Calculated properties

In the lab, PbBr2 (Pnma) shows a band gap of 4.1 eV (8 K, two-photon excitation spectroscopy). Within HSE06 hybrid DFT, cotunnite-type PbBr2 is found to have a calculated E_gap of 4.06 eV.
YAu2In4 (#11) was studied in r2SCAN meta-GGA, where its calculated E_gap equals 0.00 eV.